Sr2CuMnO3Se (space group P4/nmm, no. 129) | PBEsol | density of electronic states g(E) within roughly 0.4 eV on either side of the Fermi level 0.194 states/eV per atom | electron spin polarization in an energy window around EF 78.28 % | maximum site-projected spin moment 3.480 μ_B [experiment: ordered moment 3.76 μB (for Mn, neutron powder diffraction)]
Ga2Sn4BiAs (space group Aem2), +1.2% biaxial strain in the (001) plane | r2SCAN | density of electronic states g(E) within roughly 0.4 eV on either side of the Fermi level 0.123 states/eV per atom | energy relative to the unstrained structure 1.909 meV atom⁻¹ | mean biaxial stress (tension positive) 0.795 GPa
Fe3Pt12Al (space group P4/mmm, no. 123), biaxial ε∥ = +1.5%, (001) plane | PBEsol | density of electronic states g(E) within roughly 0.4 eV on either side of the Fermi level 0.855 states/eV per atom | electron spin polarization in an energy window around EF -4.98 % | maximum site-projected spin moment 3.343 μ_B | energy relative to the unstrained structure 5.976 meV atom⁻¹ | mean biaxial stress (tension positive) 4.123 GPa
MgNi2Te3 (space group P6_322, no. 182), biaxial ε∥ = -0.8%, (0001) plane | PBEsol+SOC | density of electronic states g(E) within roughly 0.4 eV on either side of the Fermi level 0.593 states/eV per atom | energy relative to the unstrained structure 0.986 meV atom⁻¹ | mean biaxial stress (tension positive) -0.920 GPa
YRu3AlSn (space group P63/mmc), +3.6% biaxial strain in the (0001) plane, other dimensions held | HSE06 | density of electronic states g(E) within roughly 0.4 eV on either side of the Fermi level 0.660 states/eV per atom
Ti3Ni4Ge2Si2 (space group Immm, no. 71) | PBEsol | density of electronic states g(E) within roughly 0.4 eV on either side of the Fermi level 0.559 states/eV per atom
MnAu5Al (space group P4/mmm, no. 123) | PBEsol | density of electronic states g(E) within roughly 0.4 eV on either side of the Fermi level 0.378 states/eV per atom | maximum site-projected spin moment 4.221 μ_B
Zr2Nb2Cr6CoNi (space group P2/m, no. 10) | SCAN+rVV10 | density of electronic states g(E) within roughly 0.4 eV on either side of the Fermi level 1.204 states/eV per atom
WTa2Al8 (space group C2/m, no. 12), uniaxial [001] strain of -2% | AM05 | density of electronic states g(E) within roughly 0.4 eV on either side of the Fermi level 0.393 states/eV per atom
Sc4GeSe3 (space group Fmmm, no. 69) | r2SCAN | density of electronic states g(E) within roughly 0.4 eV on either side of the Fermi level 0.408 states/eV per atom
Ir3CuZn4 (space group Fmmm, no. 69) | WC | density of electronic states g(E) within roughly 0.4 eV on either side of the Fermi level 0.429 states/eV per atom
V10Si6C (space group P-31m, no. 162), cell parameters taken from Mo10Si6C | r2SCAN | density of electronic states g(E) within roughly 0.4 eV on either side of the Fermi level 0.785 states/eV per atom
ordered YHf0.5Ti0.5Zn6 (space group P-6m2, no. 187) | WC | density of electronic states g(E) within roughly 0.4 eV on either side of the Fermi level 0.476 states/eV per atom
HfCoGe (space group Pnma, no. 62) | vdW-DF | density of electronic states g(E) within roughly 0.4 eV on either side of the Fermi level 0.694 states/eV per atom
Ni2Cu4Al9 (space group P-3m1), at 20 GPa | optB88-vdW | density of electronic states g(E) within roughly 0.4 eV on either side of the Fermi level 0.210 states/eV per atom
ferberite (FeWO4) (space group P2/c), +1.5% biaxial strain in the (001) plane | r2SCAN | density of electronic states g(E) within roughly 0.4 eV on either side of the Fermi level 0.391 states/eV per atom | electron spin polarization in an energy window around EF -99.41 % | maximum site-projected spin moment 3.700 μ_B | energy relative to the unstrained structure 3.655 meV atom⁻¹ | mean biaxial stress (tension positive) 3.937 GPa [experiment: unstrained FeWO4 (P2/c): ordered moment 4.75 μB (for Fe, 30 K, neutron powder diffraction)]